First-principles data

AuCScY2 in P4/mmm; r²SCAN; total magnetic moment per atom: 0.06 μB per atom
CuN4S4Cl2 in Pnma; r²SCAN+rVV10; total magnetic moment per atom: 0.00 μB per atom
NaHgOsO4 in Cmcm; r²SCAN+rVV10; total magnetic moment per atom: 0.00 μB per atom
antiperovskite MgCo3C in Pm-3m; r²SCAN; total magnetic moment per atom: 0.00 μB per atom
Nb2Ni3Si in R-3m; r²SCAN; total magnetic moment per atom: 0.47 μB per atom
C3Gd2Re2 in C2/m; r²SCAN; total magnetic moment per atom: 0.00 μB per atom
CoFe in Fd-3m; r²SCAN; total magnetic moment per atom: 2.34 μB per atom [experimental value: CoFe (CsCl type (B2), Pm-3m): saturation moment per atom = 2.35 μB (atomically ordered)]
CrCuRb2Se4 in Fddd; r²SCAN+rVV10; total magnetic moment per atom: 0.12 μB per atom
Sr2Rh3Bi4 in Fmmm; r²SCAN+rVV10; total magnetic moment per atom: 0.08 μB per atom
BiCa2MnO6 in C2/m; r²SCAN+U; total magnetic moment per atom: 0.00 μB per atom
Li4Cu3Mn(PO4)4 in Pm; r²SCAN+U; total magnetic moment per atom: 0.07 μB per atom
CrMgRh2 in P4/mmm; r²SCAN; total magnetic moment per atom: 0.00 μB per atom
Au4Fe in I4/m; r²SCAN; total magnetic moment per atom: 0.00 μB per atom [experimental value: Au4Fe (alloy, Fm-3m): saturation moment per atom = 0.52 μB (saturation magnetisation at 5 K)]
Ge2Mn in C2/m; r²SCAN; total magnetic moment per atom: 0.00 μB per atom
strontium pernitride (SrN2) in C2/c; r²SCAN; total magnetic moment per atom: 0.00 μB per atom
Mn3Si4 in I4/mmm; r²SCAN; total magnetic moment per atom: 0.12 μB per atom
HfInNiSe3 in Cmcm; r²SCAN; total magnetic moment per atom: 0.00 μB per atom
Cs2WSCl5 in I4mm; r²SCAN+U+rVV10; total magnetic moment per atom: 0.00 μB per atom
Cl5HgU in Imma; r²SCAN+rVV10; total magnetic moment per atom: 0.00 μB per atom
bonattite (CuSO4·3H2O); r²SCAN+U+rVV10; total magnetic moment per atom: 0.07 μB per atom
Ag3Hf2Rh in P4mm; r²SCAN; total magnetic moment per atom: 0.00 μB per atom
F6HfPd in Fm-3m; r²SCAN; total magnetic moment per atom: 0.00 μB per atom
Ba3O9SrU2 in C2; r²SCAN+U; total magnetic moment per atom: 0.00 μB per atom
CMn3Nb3 in I41md; r²SCAN; total magnetic moment per atom: 0.32 μB per atom